Calculated properties

Crystal & Symmetry & System & Theory & Remark & Result & observed \\
\hline
Ca₂Ir₂GaSi (calcium iridium gallium silicide) & P4mm & - & DFT-PBEsol & - & bulk modulus 76 GPa & - \\
tellurium & P3₁21 & under uniaxial strain of -1% in the [0001] direction & PBEsol+D3(BJ) & doubtful: it relaxed to a cell whose proportions differ from the given one's by over 8%; without LO-TO splitting & top zone-centre optical mode 124 cm⁻¹ & unstrained Te (P3221): highest zone-centre phonon 142 cm⁻¹ (Raman) \\
zinc orthosilicate phase III & - & shear strain of +1.5% between the [001] and [010] directions & rigid-ion Morse (force field) & without LO-TO splitting & top zone-centre optical mode 919 cm⁻¹ & - \\
Hg₂SiGeSe₂ & Pc & - & DFT-PBEsol & - & enthalpy of formation -0.05 eV/atom & - \\
cesium dibromoiodate(I) & P6₃/mmc & - & SevenNet-l3i5 (machine-learned potential) & without LO-TO splitting & top zone-centre optical mode 176 cm⁻¹ & - \\
RbHgInBr₆ (rubidium mercury indium bromide) & P312 & - & PBEsol+D3(BJ) & doubtful & directionally averaged hole effective mass (harmonic mean) 3.898 mₑ & - \\
Cu-Ag-In compound Cu₂Ag₂In & Cm & - & hybrid DFT (HSE06) & - & cell volume per atom 16.2 Å³ per atom & - \\
FrAuS (francium gold sulfide) & Cmcm & - & DFT (r2SCAN) & - & cell volume per atom 35.8 Å³ per atom & - \\
Zr-Ta-Mo compound ZrTaMo₂ & Fm3̄m & - & DFT-PBEsol & without LO-TO splitting & top zone-centre optical mode 231 cm⁻¹ & - \\
ZrSnS₂Te₂ & P3m1 & - & rVV10 & - & bulk modulus 32 GPa & - \\
In₃Ga₃S₃Te₂Se & P31m & - & Hartree-Fock & - & calculated lowest direct band-gap energy E_dir 6.468 eV & - \\
La-Pd-Co compound LaPdCo₄ & Cmmm & - & MACE-MPA-0 (machine-learned potential) & - & bulk modulus 116 GPa & - \\
Ca₂TaO₃ (calcium tantalum oxide) & C2/m & - & hybrid DFT (HSE06) & doubtful: a missing or small moment may come from starting with too little spin, or none & calculated band gap 0.00 eV & - \\
Y2In2Se5S & Cm & -4.5% uniaxial strain along [001], other dimensions held & DFT (LDA) & - & strain energy per atom 14.83 meV per atom; stress along the uniaxial loading direction (positive for tension) -4.062 GPa & - \\
BaWP₃ (barium tungsten phosphide) & C2/m & - & DFT-PBEsol & - & cell volume per atom 24.6 Å³ per atom & - \\
MgHgTe₂ (magnesium mercury telluride) & I4̄2d & 3 GPa & hybrid DFT (HSE06) & - & calculated lowest direct band-gap energy E_dir 1.840 eV & - \\
CoRhF6 & R-3 & - & PET-OMat-S (machine-learned potential) & - & min. optical phonon freq. at Γ (imag. as negative) 120.5 cm⁻¹ & - \\
Cs₂RbCl₃ (cesium rubidium chloride) & P3̄m1 & - & MACE-MPA-0 (machine-learned potential) & - & enthalpy of formation -2.06 eV/atom & - \\
HfTi₂GaB (hafnium titanium gallium boride) & P4/mmm & - & PBEsol+DMFT & - & largest long-lived d-shell local moment in the paramagnetic state 0.164 μ_B; maximum short-time (τ = 0) d-shell moment 1.594 μ_B; effective mass enhancement 1.177 & - \\
CdSc₂S₄ (cadmium scandium sulfide) & P4̄2m & - & PET-OMat-S (machine-learned potential) & - & bulk modulus 27 GPa & - \\
Cu2InGaTe4 & I-4 & +0.75% biaxial strain in the (110) plane & MACE-MPA-0 (machine-learned potential) & without LO-TO splitting & top zone-centre optical mode 177 cm⁻¹ & - \\
Cu-Ag-In compound CuAgIn₄ & P4/mmm & at the lattice parameters of AuAgIn₄ & hybrid DFT (HSE06) & - & min. optical phonon freq. at Γ (imag. as negative) 56.13 cm⁻¹ & - \\
InAlP₂ (indium aluminum phosphide) & P4̄m2 & (001) in-plane biaxial strain of +2% & DFT (r2SCAN) & - & out-of-plane strain normal to (001) -2.148 % & - \\
MgNb2O6 & P21/c & - & DFT (r2SCAN) & - & cell volume per atom 12.0 Å³ per atom & MgNb2O6 (Pbcn): volume 11.31 Å³/atom (diffraction) \\